DFT results

CaHfSb [P4/nmm] by DFT (PBEsol) (remark: without LO-TO splitting) -> top optical phonon 198 cm⁻¹
CsAgAsCl6 [C2], -0.5% uniaxial strain along [001] by DFT (r2SCAN) (remark: without LO-TO splitting) -> top optical phonon 302 cm⁻¹
Zn3Cd2In2S8 [F222], -3.6% (001) biaxial strain, out-of-plane dimension fixed by DFT (r2SCAN) (remark: without LO-TO splitting) -> top optical phonon 357 cm⁻¹
Cd3N [P-6m2] by DFT (PBEsol) (remark: without LO-TO splitting) -> top optical phonon 345 cm⁻¹
hexagonal mercury(II) oxide, +4.5% (11-20) biaxial strain, out-of-plane dimension fixed by BLYP+D3(BJ) (remark: without LO-TO splitting) -> top optical phonon 568 cm⁻¹
Ta3Pd2 [I4/mmm], -1% biaxial strain in the (001) plane by DFT (r2SCAN) (remark: without LO-TO splitting) -> top optical phonon 189 cm⁻¹
TaCoRh2 [P4/mmm] by DFT (PBEsol) (remark: without LO-TO splitting) -> top optical phonon 243 cm⁻¹
In4Ga2N3As3 [P3m1] by PET-OMAD-S (machine-learned potential) (remark: without LO-TO splitting) -> top optical phonon 574 cm⁻¹
Mo6N [P-31m] by hybrid DFT (HSE06) (remark: without LO-TO splitting) -> top optical phonon 598 cm⁻¹
GaAlB2P4 [Pm] by DFT (PBEsol) (remark: without LO-TO splitting) -> top optical phonon 715 cm⁻¹
NaLi2AuI4 [I-42m] by DFT (r2SCAN) (remark: without LO-TO splitting) -> top optical phonon 279 cm⁻¹
Ta4WRu3 [I4/mmm] by SevenNet-l3i5 (machine-learned potential) (remark: without LO-TO splitting) -> top optical phonon 153 cm⁻¹
HfV2O [Cmmm] by DFT (PBEsol) (remark: without LO-TO splitting) -> top optical phonon 469 cm⁻¹
Pb2SnGeAs4 [I-4] by DFT-LDA (remark: without LO-TO splitting) -> top optical phonon 254 cm⁻¹
CaHfO3 (calcium hafnate) [Imma] by DFT (PBEsol) (remark: without LO-TO splitting) -> top optical phonon 812 cm⁻¹
cinnabar-type HgSe [P3221] by DFT (PBEsol) (remark: without LO-TO splitting) -> top optical phonon 210 cm⁻¹ [experiment: HgSe (F-43m): highest zone-centre phonon 133 cm⁻¹ (90 K, Raman scattering)]